DFT results

MoSSe, two-dimensional structure / HSE06 / theoretical direct gap E$_{g}$,dir 2.257 eV
alpha-quartz-type carbon dioxide / GW (G0W0@PBE) / theoretical direct gap E$_{g}$,dir 9.312 eV
tetragonal Al$_{2}$GaAs$_{3}$ (I-4m2, no. 119) / PBEsol / theoretical direct gap E$_{g}$,dir 1.212 eV
rhombohedral Al$_{2}$Ga$_{3}$InP$_{6}$ (R3, no. 146) / HSE06@PBE / theoretical direct gap E$_{g}$,dir 2.153 eV
ZrSn2S6 (P-3m1), at 3 GPa / rev-vdW-DF2 / theoretical direct gap E$_{g}$,dir 1.272 eV
rhombohedral HfZn$_{2}$SiO$_{6}$ (R3, no. 146) / HSE06@PBE / theoretical direct gap E$_{g}$,dir 5.397 eV
orthorhombic TiSnBa$_{2}$O$_{6}$ (Amm2, no. 38), +1.5% strain applied along the [001] axis / HSE06+D3(BJ) / theoretical direct gap E$_{g}$,dir 4.310 eV
monoclinic PtSn$_{3}$Se$_{8}$ (C2/m, no. 12), (001) plane strained biaxially by -1% / HSE06@PBE / theoretical direct gap E$_{g}$,dir 1.331 eV
rhombohedral Li$_{2}$GeMoO$_{6}$ (R-3, no. 148), P = 8 GPa / PBEsol / theoretical direct gap E$_{g}$,dir 2.643 eV
trigonal sulfur (P3$_{2}$21, no. 154) / HSE06@PBE / theoretical direct gap E$_{g}$,dir 3.093 eV
c-boron nitride / PBEsol / theoretical direct gap E$_{g}$,dir 8.790 eV [lab value: BN (hexagonal (layered), P63/mmc): smallest direct gap 6.42 eV (film, 300 K, photocurrent excitation spectroscopy)]
Sb3AsSe3 (R3m) / r2SCAN+rVV10 / theoretical direct gap E$_{g}$,dir 1.723 eV
tetragonal MnNaAs (P4/nmm, no. 129), +2.4% equibiaxial strain in (110), other strain components zero / TASK / theoretical direct gap E$_{g}$,dir 1.835 eV
tetragonal ordered Hf$_{0.25}$Zr$_{0.75}$O$_{2}$ (I-42m, no. 121), +1.6% equibiaxial strain in (110), other strain components zero / PBE / theoretical direct gap E$_{g}$,dir 4.227 eV
R-niobium pentoxide (C2/m, no. 12), +1% strain applied along the [010] axis / HSE06@PBE / theoretical direct gap E$_{g}$,dir 4.862 eV [lab value: unstrained Nb2O5 (orthorhombic, Pbam): band gap 3.5 eV]
hexagonal magnesium sulfide (P6$_{3}$mc, no. 186), -2.25% equibiaxial strain in (11-20), other strain components zero / HSE06 / theoretical direct gap E$_{g}$,dir 4.750 eV